Computed values

tetragonal Al$_2$O$_6$PbZr [I-42m, tetragonal], at 5 GPa; PET-OMat-S (machine-learned potential); cell volume per atom: 10.4 Å³ per atom
wurtzite CdTe, uniaxial [0001] strain of -1%; bond-order (force field); cell volume per atom: 33.9 Å³ per atom [expt.: unstrained CdTe (F-43m): volume 34.01 Å³/atom (diffraction)]
tetragonal AlB$_3$P$_4$ [P-4m2, tetragonal]; DFT-PBEsol; cell volume per atom: 13.5 Å³ per atom
tetragonal ordered Hf$_{0.5}$Zr$_{0.5}$O$_2$ [P-4m2, tetragonal], at 3 GPa; DFT-PBE; cell volume per atom: 11.2 Å³ per atom